1. ZnSiN2 (P3m1), (11-20) surface, 6.1 Å film: DFT-PBEsol theoretical band gap 1.32 eV
2. Ti2CN (R-3m), O_C center, 1 in 7: DFT-PBEsol density of electronic states g(E) within roughly 0.4 eV on either side of the Fermi level 0.323 states/eV per atom
3. ordered Cd0.5Zn0.5S (P3m1), (11-20) face, 3.9 Å film: DFT-PBEsol theoretical direct band gap 2.681 eV
4. zinc-blende aluminum antimonide, (110) face, 15.4 Å film: SevenNet-0 (machine-learned potential) surface energy 0.46 J m⁻²
5. CaH4CdO4 (P2/m), sheet, 3 layers: revPBE+D3(BJ) theoretical band gap 2.91 eV
6. β-Si3N4 (P63/m): PET-MAD-S 1.6 (machine-learned potential) average volume per atom 10.4 Å³ per atom; vs measured: volume 10.39 Å³/atom (200 K, diffraction)
7. orthorhombic germanium selenide: HSE06@PBE theoretical band gap 1.09 eV; vs measured: band gap 1.0 eV (single crystal, optical absorption)
8. Cd2NF (R-3m), (11-20) surface, 6.9 Å film: PBEsol+D3(BJ) (remark: doubtful) density of electronic states g(E) within roughly 0.2 eV on either side of the Fermi level 0.182 states/eV per atom
9. In2AlN3 (Cmc21): DFT-PBE Debye characteristic temperature from elastic data 467.4 K
10. Sn6Ge8Si3C3 (Pm): SevenNet-0 (machine-learned potential) G_VRH 18.66 GPa, Young's modulus (Voigt–Reuss–Hill average) 50.55 GPa, Γ-point frequency of the computational cell's topmost phonon branch 534.4 cm⁻¹, ΔE_mix vs. R3m Sn3Ge4Si3 and R3m Sn3Ge4C3 88.17 meV atom⁻¹, Poisson's ratio (Hill) 0.355, hardness (Vickers, empirical estimate) 2.817 GPa
11. C11b niobium disilicide: DFT (r2SCAN) (remark: doubtful: it includes the strain energy of another functional's geometry) E_f -0.42 eV/atom; vs measured: NbSi2 (P6222): formation enthalpy -138.2 kJ/mol
12. rock-salt TiN (Fm-3m): DFT-PBEsol density of electronic states g(E) within roughly 0.2 eV on either side of the Fermi level 0.401 states/eV per atom, ⟨vF⟩ 7.356 10⁵ m/s
13. beta-SbO2 (C2/c), (001) surface, 6.5 Å film: PBE+D3(BJ) theoretical band gap 0.00 eV; vs measured: bulk SbO2 (phase not stated): optical gap 2.95 eV (UV spectroscopy)
14. MgSiN2 (magnesium silicon nitride), slab model of the (110) surface, about 10 Å thick (on the ordered crystal's own axes): HSE06@PBE theoretical band gap 3.95 eV
15. WS2 (tungsten disulfide) (P63/mmc): DFT-PBE (remark: doubtful: it includes the strain energy of another functional's geometry) E_f -0.81 eV/atom; vs measured: formation enthalpy -259.4 kJ/mol (hexagonal, 298 K)
16. ordered Hf0.2Zr0.8N (R-3m), O_N center (site 3 of 3), 20% O: optB88-vdW density of electronic states g(E) within roughly 0.4 eV on either side of the Fermi level 0.345 states/eV per atom